hafnium(IV) silicate (I4_1md) by TPSS (remark: doubtful: it includes the strain energy of another functional's geometry) -> formation energy -2.99 eV per atom [measured: HfSiO4 (I41/amd): formation enthalpy = -2050 kJ/mol, or -3.542 eV/atom (powder, 298 K, drop solution calorimetry)]